Simulation summary

Task: estimate the LDA result for VP4 in C2/c (-2.4% biaxial strain in the (100) plane, other dimensions held).
Answer: D(E) averaged from about 0.2 eV below to about 0.2 eV above E<sub>F</sub> 0.443 states/eV per atom, E<sub>strained</sub> − E<sub>unstrained</sub> 16.94 meV per atom and mean biaxial stress (tension positive) -7.903 GPa

Q: What does HSE06 give for AlAsO<sub>4</sub> (aluminum arsenate) in Cmmm?
A: The average electron effective mass is 0.33 mₑ.

Task: estimate the r²SCAN result for NaCuF<sub>2</sub> in R-3m.
Answer: cell volume per atom 13.7 Å³/atom

Task: estimate the PBEsol+D3(BJ)-ATM result for Cu<sub>2</sub>ScAlCl<sub>8</sub> in C2.
Answer: S-wave velocity of the polycrystalline material 1.675 km s⁻¹ and Debye temperature from elastic wave velocities 195.7 K

Q: What does SevenNet-0 (machine-learned potential) give for HfGeSe<sub>4</sub> in I4<sub>1</sub>/a (+1.2% strain applied along the [100] axis) (remark: without LO-TO splitting)?
A: The highest-frequency Γ mode without LO–TO splitting is 205 cm-1.

Task: estimate the r²SCAN+SOC result for TaTiN2 in P321.
Answer: enthalpy of formation -1.49 eV per atom

Task: estimate the HSE06 result for NaLuRuH<sub>6</sub> in F-43m ([110]–[001] shear strain: +4.5%).
Answer: theoretical direct band gap 4.068 eV

Q: What does PBEsol give for Ta3MnRh4 in I4/mmm?
A: The magnetization M is 0.30 μ_B/atom.

Q: What does rMS-RPBEl give for Zn2SiO4 in I-42d (remark: doubtful: it includes the strain energy of another functional's geometry)?
A: The enthalpy of formation is -1.85 eV per atom.
When Zn2SiO4 (R-3) is measured, the formation enthalpy is -1636.7 kJ/mol (298 K).

Task: estimate the LDA result for SrMgTiPt<sub>2</sub> in I-4m2.
Answer: D(E) averaged from about 0.2 eV below to about 0.2 eV above E<sub>F</sub> 0.927 states/eV per atom

Q: What does PBEsol give for Li<sub>2</sub>CuAs in F-43m?
A: The cell volume per atom is 12.9 Å³/atom.

Task: estimate the TPSSh result for scheelite-type LuVO4 in I41/a (-2.4% biaxial strain in the (110) plane).
Answer: theoretical direct band gap 3.435 eV
In the lab, unstrained LuVO4 (I41/amd) shows a band gap of 3.8 eV (single crystal).

Task: estimate the PBEsol result for SrIn<sub>2</sub>SnO<sub>6</sub> in R-3.
Answer: average electron effective mass 0.32 mₑ

Task: estimate the PBEsol result for Al<sub>3</sub>As<sub>2</sub>Sb in Cmc2<sub>1</sub>.
Answer: enthalpy of formation -0.31 eV per atom

Q: What does r²SCAN-L give for ScLiSSe in R3m?
A: The enthalpy of formation is -1.81 eV per atom.

Q: What does HSE06 give for AlNbO<sub>4</sub> (aluminum niobate) in I4<sub>1</sub>md?
A: The unit-cell parameter a is 6.457 Å, the c-axis length is 5.894 Å, the theoretical density is 4.970 g/cc, the mean nearest-neighbour (NN) spacing is 1.888 Å, the shortest Nb–neighbor distance in the first coordination shell is 1.902 Å and the first-shell Nb bond distance (max.) is 2.050 Å.

Q: What does r²SCAN give for HfZrCN in P-6m2?
A: The enthalpy of formation is -1.37 eV per atom.

Q: What does SevenNet-0 (machine-learned potential) give for WAl in P4/mmm?
A: The cell volume per atom is 15.5 Å³/atom.

Q: What does LDA give for RuIn<sub>2</sub> in P4/mmm?
A: The enthalpy of formation is -0.09 eV per atom.

Q: What does HISS give for VRuNi2 in P4/mmm?
A: The B<sub>0</sub> is 278 GPa.

Task: estimate the LDA result for MgB<sub>2</sub>SiN<sub>4</sub> in I-42m.
Answer: cell volume per atom 7.9 Å³/atom

Q: What does r²SCAN give for Si<sub>5</sub>C in P-6m2 (-3% strain along the [1-100] axis, no transverse cell relaxation)?
A: The theoretical energy band gap is 0.00 eV.

Q: What does r²SCAN give for Na2Ga2OSe3 in C2 (-1% uniaxial strain along [010])?
A: The theoretical energy band gap is 2.28 eV.

Q: What does PBEsol+SOC give for WCo<sub>2</sub> in Immm?
A: The magnetization M is 0.26 μ_B/atom.

Q: What does HSE06 give for AgInTe2 in C2/m?
A: The theoretical energy band gap is 0.00 eV.
In the lab, AgInTe2 (chalcopyrite, I-42d) shows a band gap of 0.96 eV.

Q: What does HSE06 give for WCu<sub>4</sub> in I4/m?
A: The enthalpy of formation is 0.51 eV per atom.

Q: What does rev-vdW-DF2 give for ZrGa2Ge in I4/mmm?
A: The enthalpy of formation is -0.43 eV per atom.

Q: What does MACE-MPA-0 (machine-learned potential) give for Ti<sub>4</sub>V<sub>2</sub>CN in P-3m1?
A: The enthalpy of formation is -0.56 eV per atom.

Q: What does r²SCAN+D3(BJ) give for BSe (boron monoselenide) in R-3m ((0001) biaxial strain, ε = +2%)?
A: The E<sub>strained</sub> − E<sub>unstrained</sub> is 10.99 meV per atom and the mean biaxial stress (tension positive) is 5.291 GPa.

Q: What does r²SCAN give for ScSi2NbO8 in I-4m2?
A: The cell volume per atom is 10.4 Å³/atom.

Task: estimate the r²SCAN+rVV10 result for GaS (gallium(II) sulfide) in R-3m (-0.5% strain applied along the [0001] axis).
Answer: theoretical direct band gap 2.080 eV
In experiments on GaS (3-layer polytype, R-3m), the band gap is 2.55 eV (film, room-temperature photoluminescence).

Task: estimate the PBEsol result for wurtzite ZnS in P63mc (at 6 GPa).
Answer: cell volume per atom 18.0 Å³/atom
Measurements on ZnS (P63mc) at ambient pressure find a volume of 19.81 Å³/atom (diffraction).